Simulation summary

* CeMoO4Cl (Pc, no. 7): PBE+U calculated Eg^dir 0.22 eV
* orthorhombic Ba2SiO4: DFT (LDA) calculated Eg^dir 4.97 eV
* Cs2Hg3S4 (Ibam, no. 72), based on the r²SCAN-rVV10 crystal structure: G0W0 from r²SCAN calculated Eg^dir 3.30 eV [measured: optical gap 2.8 eV (roughly, at an unstated temperature)]
* yellow-phase CsSnI3 (Pnma): HSEsol calculated Eg^dir 2.66 eV
* Tl2Hg3Te4 (C2/c, no. 15), based on the r²SCAN-rVV10 crystal structure: G0W0 from r²SCAN calculated Eg^dir 1.42 eV [measured: optical gap 0.9 eV (at an unstated temperature)]
* olivine Tm2ZnS4, at the r²SCAN equilibrium geometry: r²SCANh (remark: 4f levels left out) calculated Eg^dir 3.39 eV [measured: band gap 3.6 eV (olivine type)]
* tetragonal CsPb2Br5 (I4/mcm, no. 140), based on the r²SCAN-rVV10 crystal structure: G0W0 from HSE06 calculated Eg^dir 5.24 eV
* α-KHF2: B3LYP calculated Eg^dir 9.31 eV
* TiS3 (P21/m): DFT-HSE06 calculated Eg^dir 1.05 eV [measured: band gap 1.3 eV]
* perovskite BaSnO3, at the r²SCAN equilibrium geometry: G0W0 from r²SCAN calculated Eg^dir 3.51 eV [measured: smallest direct gap 3.57 eV (cubic perovskite, single crystal, 300 K, STEM-EELS)]
* CsVO3 (Pbcm), on the r2SCAN structure: PBE0 (remark: it relaxed far from the starting structure) calculated Eg^dir 5.52 eV
* Pr2Te4O11 (C2/c, no. 15): PBE0 (remark: 4f levels left out) calculated Eg^dir 5.66 eV
* perovskite BaZrS3, based on the r²SCAN-rVV10 crystal structure: DD-r²SCANH with spin-orbit coupling calculated Eg^dir 1.93 eV [measured: band gap 1.83 eV (distorted perovskite, powder, diffuse reflectance and transmittance)]
* RbAuI3 (C2/m, no. 12): r²SCANh calculated Eg^dir 1.51 eV
* vacancy-ordered double perovskite Rb2TeBr6 (Fm-3m, no. 225): r²SCAN+D3 calculated Eg^dir 2.37 eV
* CoBr2 (P-3m1): r²SCANh calculated Eg^dir 3.03 eV [measured: CoBr2 (P-3m1): band gap 3.0 eV (film, 1 layer, scanning tunnelling spectroscopy)]
* berthierite (FeSb2S4): PBE+D3 calculated Eg^dir 0.46 eV
* cubic Na2MoO4: B3LYP calculated Eg^dir 6.32 eV [measured: optical gap 4.57 eV (absorption edge from [F(R)hv]^2 plot, UV-Vis diffuse reflectance)]
* La3LuSe6 (Pnnm, no. 58), based on the r²SCAN-rVV10 crystal structure: PBE0 calculated Eg^dir 1.66 eV [measured: band gap 1.26 eV (powder, diffuse reflectance)]
* double perovskite Cs2NaBiCl6, based on the r²SCAN-rVV10 crystal structure: CAM-B3LYP calculated Eg^dir 7.65 eV
* cubic elpasolite Cs2KMnF6: optB88-vdW calculated Eg^dir 0.46 eV
* In2Te3 (Imm2, no. 44): r²SCAN0 calculated Eg^dir 1.91 eV [measured: In2Te3 (F-43m): smallest direct gap 1.14 eV (298 K)]
* PbHfO3 (Pbam): vdW-DF3-opt2 calculated Eg^dir 2.65 eV [measured: band gap 3.4 eV (perovskite, optical measurement)]
* half-Heusler HoNiSb: DFT-PBE (remark: 4f levels left out) calculated Eg^dir 1.17 eV